Computed values

Task: estimate the GGA-PBE result for the sodium scandium bismuth antimonide Na<sub>2</sub>ScBiSb (P4/nmm).
Answer: density of states within about 0.2 eV of the Fermi energy 0.771 states/eV per atom

Task: estimate the GGA-PBEsol result for BaLaFe2O6 (Fm-3m) (-3% uniaxial strain along [111], other dimensions held).
Answer: density of states within about 0.2 eV of the Fermi energy 0.335 states/eV per atom, spin polarization near E<sub>F</sub> -48.92 %, highest spin magnetic moment among all atomic sites 2.653 μ_B, strain energy E<sub>s</sub> 11.47 meV per atom and uniaxial tensile stress (negative in compression) -10.56 GPa

Q: What does GGA-PBEsol give for intermetallic Co<sub>3</sub>NiCu<sub>4</sub> (C2) ((100)-plane biaxial strain: +0.5%)?
A: The V/N is 10.9 Å³ per atom.

Q: What does CHGNet 0.3.0+D3(BJ) (machine-learned potential) give for In<sub>3</sub>NAs<sub>2</sub> (I-4m2) (remark: doubtful: it relaxed to a cell whose proportions differ from the given one's by over 8%)?
A: The V/N is 23.4 Å³ per atom.

Q: What does GGA-PBE give for CaMg2Sb2 (P-3m1) (-0.5% uniaxial strain along [11-20]) (remark: without LO-TO splitting)?
A: The ω<sub>max</sub>(Γ) is 240 cm⁻¹.

Task: estimate the LDA result for Al3InN4 (Pm-3m) (-2% uniaxial strain along [110]).
Answer: average electron effective mass 0.36 m0

Q: What does GGA-PBEsol give for Si<sub>2</sub>C<sub>3</sub> (Imma) (at p = 6 GPa)?
A: The maximum first-shell bond length around carbon is 1.713 Å and the volume strain ε<sub>V</sub> is -2.601 %.

Q: What does LDA give for K5Sr2P3 (Fmmm)?
A: The V/N is 31.0 Å³ per atom.

Q: What does PBE0@PBE give for Zn2SO4 (P2/c)?
A: The computed E<sub>gap</sub> is 4.30 eV.

Q: What does GGA-PBEsol give for the cesium palladium selenide Cs<sub>2</sub>Pd<sub>3</sub>Se<sub>4</sub> (Fddd)?
A: The ΔE<sub>f</sub> is -0.74 eV atom⁻¹.

Task: estimate the r²SCAN result for the zirconium tantalum niobium nitride ZrTa<sub>3</sub>Nb<sub>4</sub>N<sub>8</sub> (P3m1) ((0001)-plane biaxial strain: +1%).
Answer: V/N 11.0 Å³ per atom

Q: What does GGA-PBEsol give for nickel monoaluminide (NiAl) (C2/m) ((010)-plane biaxial strain: -1%)?
A: The V/N is 12.1 Å³ per atom.
Experimentally, unstrained NiAl (Pm-3m) has a volume of 11.96 Å³/atom (diffraction).

Q: What does HSE06 give for the lanthanum lutetium oxide La<sub>3</sub>LuO<sub>6</sub> (Pm)?
A: The computed lowest direct band-gap energy E<sub>dir</sub> is 5.569 eV.

Task: estimate the GFN1-xTB (tight binding) result for SnGeBi<sub>4</sub>Se<sub>8</sub> (C2/m).
Answer: minimum optical phonon frequency ω<sub>min</sub> at the Γ point (imaginary modes negative) -182.5 cm⁻¹

Q: What does GGA-PBEsol give for a 2D form of tungsten molybdenum oxide WMoO<sub>6</sub> (under an in-plane biaxial strain of +0.75%)?
A: The strain energy E<sub>s</sub> is 0.876 meV per atom and the avg. in-plane σ<sub>2D</sub> (tension > 0) is 1.618 N/m.

Task: estimate the r²SCAN result for diruthenium phosphide (Ru<sub>2</sub>P) (Pnma) ((001)-plane biaxial strain: +1%).
Answer: computed E<sub>gap</sub> 0.00 eV